Calculated properties

Ba3HfTi2O9 (Amm2), -1.5% biaxial strain in the (010) plane by hybrid DFT (HSE06) => theoretical band gap E<sub>g</sub> 4.02 eV
HfTa6Nb2 (P-3m1) by SCAN+rVV10 => volume 17.9 Å³ per atom
TiMoSi<sub>2</sub>C<sub>4</sub> (P3m1) by r2SCAN+SOC => electronic density of states near the Fermi level (within about 0.2 eV) 0.226 states/eV per atom
HfTaV<sub>2</sub>O<sub>6</sub> (R3), at p = 15 GPa by DFT (PBEsol) => electronic density of states near the Fermi level (within about 0.2 eV) 0.357 states/eV per atom, DOS spin polarization near E<sub>F</sub> 81.45 %, maximum local spin moment 1.865 Bohr magnetons
GdCoGa<sub>2</sub> (Cmmm) by DFT (PBEsol) => net magnetization 1.77 μB per atom
21R-SiC (R3m), at 6 GPa by GFN1-xTB (tight binding) => theoretical direct band gap 2.946 eV; vs experimental value: SiC (cubic, F-43m) at ambient pressure: smallest direct gap 6.0 eV (300 K)
Hf<sub>4</sub>MoN<sub>4</sub> (I4/m), keeping the Hf<sub>4</sub>ZrN<sub>4</sub> lattice by hybrid DFT (HSE06) => theoretical band gap E<sub>g</sub> 0.00 eV
Pu<sub>2</sub>Rh<sub>2</sub>In (P4/mbm), +2.4% strain along [100], no Poisson relaxation by hybrid DFT (HSE06) => theoretical band gap E<sub>g</sub> 0.00 eV
Ca<sub>2</sub>NiAu<sub>3</sub>Ga<sub>4</sub> (P-4m2), (100) plane strained biaxially by +3.6% by HISS => theoretical band gap E<sub>g</sub> 0.00 eV
PbGe<sub>2</sub>SSe<sub>2</sub> (Imm2), at p = 4 GPa by hybrid DFT (HSE06) => theoretical direct band gap 0.253 eV, median optical transition energy 2.627 eV
Pb<sub>2</sub>Cd<sub>2</sub>SSe<sub>3</sub> (Cm), at p = 3 GPa by GLLB-SC => theoretical band gap E<sub>g</sub> 0.95 eV
Ba<sub>2</sub>SrCl<sub>6</sub> (P-62m) by SevenNet-l3i5 (machine-learned potential) => Hill shear modulus 13.69 GPa, aggregate Young's modulus Y (VRH) 36.21 GPa, elastic constant C<sub>11</sub> 53.84 GPa, elastic constant C<sub>12</sub> 30.17 GPa, elastic constant C<sub>13</sub> 22.89 GPa, elastic constant C<sub>33</sub> 48.21 GPa
N-Nb<sub>2</sub>O<sub>5</sub> (C2/m), (100) plane strained biaxially by +1.5% by DFT (r2SCAN) => energy difference ΔE with respect to the unstrained lattice 5.154 meV per atom, direction-averaged in-plane stress σ<sub>ip</sub> (positive for tension) 3.873 GPa
SbAl<sub>7</sub>As<sub>8</sub> (Pmm2) by hybrid DFT (HSE06) (remark: doubtful: it includes the strain energy of another functional's geometry) => formation enthalpy -0.45 eV atom⁻¹
Nb<sub>2</sub>Mo<sub>5</sub> (C2/m), (001) plane strained biaxially by +1.5% by PET-OMAD-S (machine-learned potential) => energy difference ΔE with respect to the unstrained lattice 7.751 meV per atom, direction-averaged in-plane stress σ<sub>ip</sub> (positive for tension) 5.189 GPa
Au<sub>2</sub>NbSe (R-3m) by DFT (PBEsol) => D<sub>calc</sub> 11.68 g/cm³, average nearest-neighbor distance 2.697 Å, lattice parameter a 3.787 Å, c-axis length 19.43 Å, average of the 6 shortest interatomic distances from the Nb site 2.673 Å
Zn3Hg2STe4 (R3m) by Stillinger-Weber (force field) => volume 28.3 Å³ per atom
Pb<sub>2</sub>Cd<sub>3</sub>SnS<sub>6</sub> (P3m1), keeping the Pb<sub>2</sub>Cd<sub>3</sub>SnSe<sub>6</sub> lattice by DFT (r2SCAN) (remark: doubtful: a control may not isolate what it is meant to, or may not be quite as described) => median optical transition energy 3.767 eV
C<sub>26</sub>H<sub>10</sub>N<sub>4</sub>Se<sub>4</sub> (P-1) by SevenNet-0+D3(BJ) (machine-learned potential) => Hill shear modulus 5.07 GPa, aggregate Young's modulus Y (VRH) 13.20 GPa, isotropic Poisson ratio (VRH) 0.302
TlGaSeTe (R3m) by DFT (LDA) (remark: doubtful: the gap is so narrow that the bands may be crossed or inverted) => theoretical band gap E<sub>g</sub> 0.07 eV
FeSi-type RuGe, +0.75% uniaxial deformation along [001] by r2SCAN0 (remark: doubtful) => strong-absorption onset (α = 10 μm⁻¹) 1.363 eV, reflectivity R(λ = 589 nm) 46.48 %, n(589 nm) 4.852, optical extinction coefficient at a wavelength of 589 nm 1.421, n(193 nm) 2.733, optical extinction coefficient at a wavelength of 193 nm 2.195
TiWAl<sub>6</sub> (C2/m) by PET-OMat-S (machine-learned potential) => lowest optical phonon frequency at Γ (imaginary shown as negative) 147.9 cm⁻¹
Pd<sub>2</sub>Cd (C2/m) by DFT (PBEsol) (remark: without LO-TO splitting) => maximum zone-center phonon frequency (no LO-TO splitting) 204 cm⁻¹
CdO (Fm-3m), (110) plane strained biaxially by -1% by WC => electronic density of states near the Fermi level (within about 0.2 eV) 0.214 states/eV per atom, ⟨v<sub>F</sub>⟩ 2.274 10⁵ m/s, energy difference ΔE with respect to the unstrained lattice 1.983 meV per atom, direction-averaged in-plane stress σ<sub>ip</sub> (positive for tension) -2.506 GPa
Ta<sub>3</sub>Ti<sub>3</sub>WIr<sub>5</sub> (Cmm2) by hybrid DFT (HSE06) => volume 15.4 Å³ per atom
CuNbO3 (R-3) by RPA@r2SCAN (remark: doubtful: it includes the strain energy of another functional's geometry) => formation enthalpy -1.99 eV atom⁻¹
Ta2Pt (I4/mcm) by PET-OMat-S (machine-learned potential) => elastic constant C<sub>44</sub> 97.49 GPa, isotropic Poisson ratio (VRH) 0.316, polycrystalline longitudinal sound velocity 4.530 km s⁻¹, isotropic aggregate V<sub>S</sub> 2.350 km s⁻¹, Debye temperature (elastic) 300.3 K
Cd3Sn2S3Te2 (R3m) by DFT (PBEsol) => volume 24.1 Å³ per atom
CO<sub>2</sub> (Pnma), Pnma starting geometry by HSE06+D3 (remark: doubtful: two programs disagree under rVV10) => volume 15.3 Å³ per atom; vs experimental value: CO2 (Pa-3): volume 14.82 Å³/atom (150 K, diffraction)
Ac2HfN2Te2 (I4/mmm) by hybrid DFT (HSE06) => D<sub>calc</sub> 9.123 g/cm³, average nearest-neighbor distance 2.615 Å, lattice parameter a 4.384 Å, c-axis length 17.35 Å, average distance from the Te site to its first coordination shell 3.039 Å
Ag2Mo2O7 (P-1) by r2SCANh => theoretical band gap E<sub>g</sub> 3.13 eV; vs experimental value: band gap 2.63 eV (diffuse reflectance)
ordered In<sub>0.2</sub>Al<sub>0.8</sub>Sb (Imm2) by PET-OMat-S (machine-learned potential) => bulk modulus B<sub>0</sub> 45 GPa